Computed values

[EAM (force field)] cubic Laves phase ZrW2, ε_biax = +0.75% in the (001) plane: average volume per atom = 18.7 Å^3/atom [experiment: unstrained ZrW2 (Fd-3m): volume 18.40 Å³/atom (diffraction)]
[SevenNet-0 (machine-learned potential)] ScBi2FeO6 in R3: average volume per atom = 13.4 Å^3/atom
[LDA] zinc oxide, uniaxial strain ε = -2% along [1-100]: length of lattice vector a = 3.147 angstrom, c-axis length = 5.179 angstrom, ρ = 5.996 g cm⁻³, mean nearest-neighbour distance = 1.940 angstrom, shortest O nearest-neighbour distance = 1.940 angstrom, maximum distance from O to its first-shell neighbors = 1.946 angstrom [experiment: unstrained ZnO (wurtzite, P63mc): a = 3.249, c = 5.207 Å (300 K); unstrained ZnO (zincite, P63mc): density 5.675 g/cm³ (298 K, theoretical, from X-ray diffraction)]
[rVV10] HfPtSe4 in P2/m: lowest zone-center optical phonon frequency (negative if imaginary) = -73.90 cm⁻¹
[CHGNet 0.3.0 (machine-learned potential)] BaZrO3 in I4/m: average volume per atom = 18.1 Å^3/atom [experiment: BaZrO3 (Pm-3m): volume 14.73 Å³/atom (diffraction)]
[PBEsol] trigonal TaNbC in P3m1, P3m1 site ordering, fraction of unlike pairs = 17%: ΔE_f = -0.61 eV atom⁻¹
[PBE] hexagonal CaCuSi in P-62m: density of states within about 0.2 eV of the Fermi energy = 0.506 states/eV per atom
[PBE] orthorhombic HZO in Pmmn, ε_biax = -0.8% in the (001) plane: maximum distance from O to its first-shell neighbors = 2.069 angstrom, lattice strain Δd/d_0 of the (001) planes = 0.354 %
[SevenNet-0 (machine-learned potential)] monoclinic Ta2Nb4C3 in C2/m, C2/m site ordering, fraction of unlike pairs = 50%: average volume per atom = 14.2 Å^3/atom
[GFN1-xTB (tight binding)] trigonal SiGe in P3m1, ε_biax = -1% in the (10-10) plane: strain energy E_s = 2.209 meV per atom, mean in-plane normal stress in the tension-positive convention = -1.543 GPa
[PBEsol] rhombohedral PZT 50/50 in R3m, ε_biax = -1.6% in the (0001) plane: lattice strain Δd/d_0 of the (0001) planes = 1.331 %
[PBEsol] orthorhombic HfTi2ZrO8 in Pmm2, under +1.8% shear between [010] and [001]: mean nearest-neighbour distance = 1.980 angstrom, shortest Hf nearest-neighbour distance = 2.010 angstrom, maximum distance from Hf to its first-shell neighbors = 2.141 angstrom